1. ScOBr (scandium oxybromide) in C2/m, #12: rVV10 highest zone-centre vibration of the computed cell 590.9 cm⁻¹
2. MgLi2SnSe3Te in Cm: r²SCAN+SOC (remark: doubtful) hole mass (harmonic mean over directions) 0.531 m_e
3. MoZrCrRu in P4mm, #99: MACE-MPA-0 (machine-learned potential) volume 15.6 Å³ per atom
4. B5PAs3Sb in R3m: PET-OMat-S (machine-learned potential) lowest optical phonon at the zone centre (negative if imaginary) 82.46 cm⁻¹, mean lattice thermal conductivity at 300 K 192.8 W/(m K), lattice thermal conductivity across the c axis at 300 K 252.6 W/(m K), mean lattice thermal conductivity at 300 K with a single isotope of each element 212.7 W/(m K)
5. MgLu2RhO6 in R-3, #148: DFT (PBEsol) transverse speed of sound in a polycrystal 2.647 km/s, elastic Debye temperature 390.6 K
6. TiAl4 in R-3m, #166: r2SCAN meta-GGA calculated band gap 0.00 eV
7. ScZrNi4Al2 in P-6m2: r2SCAN meta-GGA lattice constant a 4.061 Å, lattice constant c 8.074 Å, density 6.118 g/cm³, mean distance to the nearest neighbour 2.497 Å
8. PdNi2InSb in P3m1, at 5 GPa: r²SCAN+rVV10 density of states within about 0.2 eV of the Fermi level 0.483 states/eV per atom
9. In4P3As in P-43m, #215: r2SCAN meta-GGA formation energy -0.37 eV per atom
10. LaCo2Sn2B in P4/mmm, #123, on the lattice of LaCo2Ga2B: HSE06 hybrid DFT calculated band gap 0.00 eV
11. Cu2Te2Se in R-3m: HSE06 hybrid DFT (remark: without LO-TO splitting) highest zone-center phonon 173 cm⁻¹
12. Sc3RuAg2 in P4/mmm: r2SCAN meta-GGA density of states within about 0.4 eV of the Fermi level 0.655 states/eV per atom
13. NbRuNiAl in I-4m2, at 4 GPa: r2SCAN meta-GGA volume 13.7 Å³ per atom
14. AgInGeTe4 in I-4, #82: DFT (PBEsol) density 5.833 g/cm³, mean distance to the nearest neighbour 2.659 Å, lattice constant a 6.299 Å, lattice constant c 11.56 Å, mean distance from Te to its 3 nearest neighbours 2.720 Å
15. hexagonal hafnium diboride: DFT (PBEsol) density of states within about 0.4 eV of the Fermi level 0.094 states/eV per atom, Drude plasma energy (mean over directions) 4.692 eV, Drude plasma energy (in the basal plane) 4.784 eV, Drude plasma energy (along c) 4.502 eV, resistivity times mean free path, ρλ (mean over directions) 22.01 10⁻¹⁶ Ω m², resistivity times mean free path, ρλ (in the basal plane) 21.15 10⁻¹⁶ Ω m²
16. LiScPtSn in F-43m, #216: sX-LDA calculated smallest direct gap 1.283 eV
17. Cs3KLi2P2 in Pm, #6, +2.25% shear strain between [001] and [010]: DFT (PBEsol) (remark: doubtful) static dielectric constant 15.6
18. PdCuIn2 in P4/mmm, #123: MS2 density of states within about 0.2 eV of the Fermi level 0.277 states/eV per atom, mean Fermi velocity 9.746 10⁵ m/s
19. zinc-blende scandium nitride: r2SCAN meta-GGA mean electronic relative permittivity 6.062, long-wavelength refractive index (mean over directions) 2.462, birefringence (extraordinary less ordinary index) 0.000; vs lab value: ScN (Fm-3m): electronic permittivity = 8.3 (film, spectroscopic ellipsometry), refractive index = 2.46
20. Al5C3N in P63mc, -1% uniaxial strain along [11-20]: HISS calculated band gap 1.95 eV; vs lab value: unstrained Al5C3N (alloy, P63/mmc): band gap = 2.2 eV
21. HgHI in P1, #1: rVV10 calculated smallest direct gap 1.607 eV
22. MnOsAl in P4/nmm, +1% uniaxial strain along [100]: PBEsol+DMFT calculated band gap 0.00 eV
23. Ag2In2STe3 in C2, at 1.5 GPa: sX-LDA volume 29.6 Å³ per atom
24. CuAu-type copper indium sulfide, +3% biaxial strain in the (100) plane: DFT-LDA energy relative to the unstrained cell 14.94 meV/atom, mean in-plane stress, positive in tension 4.004 GPa